## Zr₂Ta₂Au (I4/mmm, #139)
PET-OMAD-S (machine-learned potential) results
GH: 45.61 GPa
Hill Young's modulus EH: 123.4 GPa
stiffness matrix element C11: 186.4 GPa
stiffness matrix element C12: 120.6 GPa
stiffness matrix element C13: 121.3 GPa
stiffness matrix element C33: 165.6 GPa

## ordered Ba₀.₈₇₅Ca₀.₁₂₅O (P-6m2, #187)
PBEsol+D3(BJ) results
me*: 0.56 m_e

## lithium niobite (LiNbO₂)
r2SCAN+D3(BJ)-ATM results
volume: 9.4 Å3/atom
measured: volume 9.66 Å³/atom (diffraction)

## TiCo₂ZnGe₂ (P-3m1, #164)
PBEsol results
lowest q = 0 optical phonon frequency ν_opt (minus sign if imaginary): 145.0 cm^-1
phonon resistivity ρph perpendicular to c at T = 300 K: 41.44 μΩ-cm
c-axis electron-phonon resistivity at 300 K: 37.12 μΩ-cm
EPC constant λ: 0.387
mean free path of electrons at 300 K: 4.015 nm

## Zr₃C₂ (P-3m1, #164), +1.5% biaxial strain in the (11-20) plane
PBEsol results
volume: 15.6 Å3/atom

## ZnPbAsSb (Cc)
r2SCAN results
volume: 29.7 Å3/atom

## Ag₂CdSnS₄ (Pm, #6)
LDA results
formation energy from the elements: -0.35 eV/atom
measured: Ag2CdSnS4 (phase not stated): formation enthalpy -383.3 kJ/mol (298 K)

## Al₅NP₃Sb (Cm, #8)
PBEsol results
density of states within about 0.4 eV of the Fermi energy: 0.099 states/eV per atom
max. Γ phonon freq. (computed cell): 654.6 cm^-1

## LaAuGa₃ (I4mm, #107)
PBEsol results
formation energy from the elements: -0.70 eV/atom

## FrLuSe₂ (R-3m, #166)
PET-MAD-S 1.6+D3(BJ) (machine-learned potential) results
formation energy from the elements: -1.86 eV/atom

## Sr2SnPbBr8 (C2/m)
LDA results
calculated band gap Eg: 2.50 eV

## CaLaCu₄ (Imm2, #44), on the lattice of CaLaAu4
r2SCAN results
lowest q = 0 optical phonon frequency ν_opt (minus sign if imaginary): -28.27 cm^-1